First-principles data

compound, symmetry, case, functional, remark, electron work function [eV], experiment
As2Mn2Sr (11-20) surface, P-3m1, 7.9 Å slab, DFT (r2SCAN), not the ground state; doubtful, 3.36, -
Ti2SiGe, Cmmm, "(010) surface, 6.5 Å film", DFT (PBEsol), -, 3.68, -
bcc iron (0 0 1) surface, -, 12.6 Å slab, DFT (PBE), -, 3.58, "work function = 4.4 eV ((001) face, approximate value)"
NiPdSi2 (0 0 1) surface, P2_1/m, 11.7 Å slab, DFT (PBE), -, 4.54, -
B20 nickel monosilicide (0 0 1) surface, P2_13, 4.5 Å slab, DFT (PBE), -, 4.73, NiSi (Pnma): work function = 4.84 eV
AuIn4 (1 1 0) surface, Ccce, 11.1 Å slab, DFT (PBEsol), -, 4.11, -
Ge2Na6Zn (0 1 0) surface, C2/m, 7.8 Å slab, vdW-DF, -, 2.51, -
PtSn4 (0 0 1) surface, Ccce, 6.4 Å slab, r2SCAN+SOC, -, 4.36, "PtSn4 (orthorhombic PtSn4, Ccce): work function = 4.7 eV (film, (010) face, photoemission secondary electron cut-off)"
TaIrTe4, Pmn21, "sheet, 2 layers", PBE+D3(BJ), -, 4.32, -
TaTe2 (tantalum ditelluride), R-3m, "2D slab, N = 2 layers", DFT-LDA, -, 4.70, -
marcasite chromium diantimonide (0 1 0) surface, -, 13.5 Å slab, DFT (PBEsol), -, 4.60, -
ReRu (11-20) surface, R-3m, 6.8 Å slab, DFT (PBEsol), -, 4.58, -
Si4VW (0 1 0) surface, Cmmm, 11.7 Å slab, DFT (PBEsol), -, 4.37, -
CoMnTi2 (1 1 0) surface, P4/mmm, 8.3 Å slab, DFT (PBE), doubtful, 4.29, -
IrNiSi2 (1 0 0) surface, Pmn2_1, 7.0 Å slab, DFT-LDA, -, 4.95, -
ZrTiSi4, F222, "(110) surface, 4.3 Å film", DFT (PBE), "doubtful: the cells may differ in a second way, such as a distortion that only some of them made, so their differences needn't come from the stated change", 3.66, -
CGe2Si3 (11-20) surface, P3m1, 7.3 Å slab, DFT (PBEsol), -, 4.70, -
AlCuIn, -, "(110) slab, thickness ~9 Å, Ga replacing the outermost In atoms", DFT-LDA, -, 4.43, -
PdSe (palladium(II) selenide), P6_3/mmc, "(10-10) face, 6.6 Å slab", PW91, -, 5.23, -
AuMg3 (0001) surface, P-3c1, 12.9 Å slab, DFT (PBE), -, 3.32, -
bcc tantalum (1 1 1) surface, -, 4.7 Å slab, DFT (PBEsol), -, 3.81, "work function = 4 eV (single crystal, (111) face, linear temperature fit extrapolated to 0 K, thermionic emission)"
MoRu3 (0001) surface, P6_3/mmc, 8.6 Å slab, DFT (PBEsol), -, 4.82, -
AgLi6Zn (10-10) surface, R-3m, 6.5 Å slab, DFT (PBE), -, 2.31, -
B27 titanium monosilicide (0 1 0) surface, -, 5.4 Å slab, WC, -, 3.91, -
C2TaTi (11-20) surface, R-3m, 7.7 Å slab, DFT (r2SCAN), -, 3.92, -
β-AgLi (1 1 0) surface, Pm-3m, 13.4 Å slab, DFT (PBE), -, 3.47, -
W2MoSi6, C2/m, "(100) surface, 17.6 Å film", DFT (PBE), -, 4.74, -
NbW2 (10-10) surface, P-3m1, 15.6 Å slab, rVV10, -, 4.47, -
Bi4GeSe8Sn, Cm, "2D slab, N = 2 layers", r2SCAN+D3(BJ), doubtful, 5.74, -
AlCoNiRu (1 1 0) surface, F-43m, 8.1 Å slab, DFT (r2SCAN), doubtful, 4.58, -
Al3Ag, Pm-3m, "(111) surface, 9.4 Å film", RPBE+D3, -, 3.96, -
Ni3Sb2Sn2 (0 0 1) surface, C2/m, 5.1 Å slab, vdW-DF-cx, -, 4.20, -